Calculated properties

Crystal, Symmetry, System, Method, Result, measured
Mg₂SnGeN₄, Pc, -, PBEsol+D3, electron effective mass m* 0.19 m0, -
ZrPdSn, F-43m, -1.5% biaxial strain in the (111) plane, DFT (PBEsol), strain-induced change in total energy 7.477 meV per atom; ⟨σ_∥⟩ (tension positive) -3.821 GPa, -
Fe3NiN, Pm-3m, at 1.5 GPa, DFT (PBEsol), electronic density of states at the Fermi level N(E_F) 1.276 states/eV per atom; spin polarization P close to the Fermi level -28.32 %; maximum spin magnetic moment on a single atom 2.193 μB, -
Ba₂TiSnO₆, P4mm, "biaxial ε_∥ = +1%, (001) plane", DFT (PBE), strain-induced change in total energy 2.256 meV per atom; ⟨σ_∥⟩ (tension positive) 2.641 GPa, -
GeAs₂S₂Te₂, R3m, -, rev-vdW-DF2, mean atomic volume 23.8 Å³ per atom, -
PbTiCSn, Pmm2, 3 GPa, PBE+D3(BJ), length of lattice vector a 3.426 angstrom; lattice parameter b 3.471 angstrom; lattice constant c 7.015 angstrom; calculated density 7.680 g/cm³; mean nearest-neighbour (NN) spacing 2.247 angstrom; d_min(Sn–first shell) 2.131 angstrom, -
MgZnAsBr, R3m, -, DFT (PBEsol), E_form -0.46 eV atom⁻¹, -
zircon-type ScPO₄, I4₁/amd, "+1.5% strain along the [110] axis, no transverse cell relaxation", DFT (PBEsol), strain-induced change in total energy 1.127 meV per atom; tension-positive uniaxial stress 2.882 GPa, -
TiW2VSi4, Pmm2, -, DFT (PBE), E_form -0.22 eV atom⁻¹, -
half-Heusler HfCoBi, -, -, DFT (PBEsol), electron effective mass m* 1.44 m0, -
RbBe₂BO₃F₂, R32, at the lattice parameters of CsBe₂BO₃F₂, DFT (PBEsol), calculated smallest valence-to-conduction band gap at the same k-point 5.441 eV, unstrained RbBe2BO3F2 (R32): optical gap 7.75 eV (UV absorption edge)
B1 AlN, -, -, PBE0+D3(BJ), calculated VBM–CBM gap 6.80 eV, "AlN (wurtzite, P63mc): band gap 5.9 eV (300 K)"